Calculated properties

Crystal; Space group; System; Functional; Remark; Result; measured
ordered Mg0.6Zn0.4O; C2/m, monoclinic; biaxially strained by -1.6% in the (001) plane; PBE; -; "unit-cell parameter a 9.894 Å; cell length b 2.983 Å; lattice parameter c 7.437 Å; density 4.886 g/cm3; nearest-neighbor distance averaged over all atoms 2.107 Å; smallest first-neighbour distance of magnesium 2.095 Å"; -
LiNa5S6; Amm2, orthorhombic; biaxially strained by +2.4% in the (010) plane; WC; -; m_e* 0.36 m_0; -
NbVC2; Fd-3m, cubic; -; PBEsol; -; volume 9.9 Å3/atom; -
ordered Si0.625Ge0.375; P-43m, cubic; at a pressure of 2 GPa; HSE06; -; computed lowest direct band-gap energy E_dir 1.017 eV; -
rock-salt HgTe; Fm-3m; started as rocksalt; PBEsol; -; "polycrystalline longitudinal elastic wave velocity v_l 2.926 km/s; polycrystalline transverse sound velocity 1.402 km/s; Debye temperature from elastic constants 156.2 K"; "HgTe (F-43m): longitudinal speed of sound 2.76 km/s (298 K); HgTe (cubic, F-43m): Debye temperature 143 K"
ordered Ga0.5AlIn0.5O3; R3, rhombohedral; shear strain of +0.75% between the [1-100] and [0001] directions; PBEsol; doubtful; orientationally averaged effective hole mass (harmonic average) 1.829 m_0; -
ZrSi4C5; I-4; -; AM05; doubtful: it includes the strain energy of another functional's geometry; E_form -0.10 eV/atom; -
SnNa2TeO6; R-3, rhombohedral; -; r2SCAN; -; m_e* 0.48 m_0; -
bismuth oxysulfide; I4/mmm, tetragonal; -; PBEsol; without LO-TO splitting; top zone-centre optical mode 455 cm⁻¹; -
FeAuBaAs2; F222, orthorhombic; -; PBE; -; E_form -0.48 eV/atom; -
Ta2Hf3Se8Te2; P3m1, trigonal; at a pressure of 2 GPa; r2SCAN+D3(BJ); -; density of electronic states g(E) within roughly 0.4 eV on either side of the Fermi level 0.342 states/eV per atom; -
KLaTi2O6; I-42m; -1% uniaxial strain along [001]; PBEsol+U; -; computed lowest direct band-gap energy E_dir 2.251 eV; -
ordered In0.5Ga0.5N; P-4m2, tetragonal; -; PBE0; -; computed lowest direct band-gap energy E_dir 1.991 eV; In0.5Ga0.5N (alloy, wurtzite, P63mc): band gap 1.75 eV (film, 295 K, optical absorption)
InSc2YN4; P4mm, tetragonal; biaxially strained by -1.5% in the (001) plane; PBEsol; without LO-TO splitting; top zone-centre optical mode 596 cm⁻¹; -
Ga2AlP3; P3m1; -; PET-OMAD-S+D3(BJ) (machine-learned potential); -; volume 19.7 Å3/atom; -
GeSi3C3Sn; Pmm2, orthorhombic; [100] axis strained uniaxially by +1.5%; PBE; doubtful; elastic strain energy 2.307 meV atom⁻¹; -
Fe10ErGe2; P4/nmm, tetragonal; -; PBE; -; "unit-cell parameter a 8.358 Å; lattice parameter c 4.861 Å"; -
HfNbN2; Cm; -1% biaxial strain in the (001) plane; r2SCAN; -; computed bandgap energy 0.00 eV; -
2H-SiC; P63mc; -; r2SCAN; -; ε(0) 10.0; SiC (4H, P63mc): static permittivity 10
Pt3Se4S2; R3; +2% biaxial strain in the (0001) plane, other dimensions held; PBE+D3(BJ); -; computed bandgap energy 0.00 eV; -
Pd2TiTaSi4; Pm, monoclinic; at a pressure of 5 GPa; PBE; -; volume 14.8 Å3/atom; -
BaPd2As2; C2/m; -; MS2; -; density of electronic states g(E) within roughly 0.2 eV on either side of the Fermi level 0.464 states/eV per atom; -
fcc lead; -; -; r2SCAN; -; "density of electronic states g(E) within roughly 0.2 eV on either side of the Fermi level 0.483 states/eV per atom; Fermi velocity averaged over the Fermi surface 14.66 10⁵ m/s; unscreened plasma energy averaged over polarisation directions 9.493 eV; bulk resistivity × MFP, directional mean 8.189 10⁻¹⁶ Ω m²"; plasma energy 7.36 eV (from a Drude fit to permittivity)
Li6S2HCl; C2, monoclinic; -; PBEsol; -; E_form -1.13 eV/atom; -
NiRu3Si8; Pm-3m; -; vdW-DF-C09; -; volume 14.8 Å3/atom; -
K4AsF; R-3m, rhombohedral; -; PBEsol; -; computed bandgap energy 0.24 eV; -
ordered Na0.75Li0.25FeSe2; P1, triclinic; -; HSE06; -; "computed lowest direct band-gap energy E_dir 2.198 eV; largest local spin magnetic moment μ_spin 3.716 Bohr magnetons"; -
ordered Ba0.5Sr0.5ZrO3; P4/mmm, tetragonal; [001] axis strained uniaxially by +0.8%; PBEsol; -; "elastic strain energy 0.781 meV atom⁻¹; tension-positive uniaxial stress 2.319 GPa"; -
HfSn3F10; Pmmm, orthorhombic; at a pressure of 6 GPa; PBE; -; m_e* 0.42 m_0; -
Ti3BaO6; P4/mmm, tetragonal; at a pressure of 6 GPa; PBE; -; volume 11.8 Å3/atom; -
Al5Ir; R-3c, rhombohedral; biaxially strained by +1.6% in the (0001) plane; revPBE; -; "density of electronic states g(E) within roughly 0.4 eV on either side of the Fermi level 0.454 states/eV per atom; elastic strain energy 5.025 meV atom⁻¹; mean in-plane stress σ_∥ (positive = tensile) 3.090 GPa"; -
γ-indium monoselenide; -; biaxially strained by -0.5% in the (0001) plane; PET-MAD-S 1.6+D3(BJ) (machine-learned potential); without LO-TO splitting; top zone-centre optical mode 236 cm⁻¹; unstrained InSe (gamma (layered), R3m): highest zone-centre phonon 227 cm⁻¹ (Raman)